Formula; Space group; Theory; Volume [Å³ per atom]; expt.
Ga2Hf3Ge2SiTe; #119; r2SCAN+rVV10; 18; -
Bi3SbS6; #11; r2SCAN+rVV10; 25; -
cobalt manganese oxide Co3Mn2O8; #44; r2SCAN+U; 10; -
nickel gallium germanide Ni2Ga2Ge; #156; DFT (r2SCAN); 14; -
CsOs16Si14Sb2; P4/mmm; DFT (r2SCAN); 15; -
La3Ru intermetallic; #62; DFT (r2SCAN); 31; -
SnHPO3; #2; DFT (r2SCAN); 18; SnHPO3 (Cc): volume = 14.62 Å³/atom (295 K, diffraction)
zinc hafnium nitride Zn2Hf5N4; #194; DFT (r2SCAN); 13; -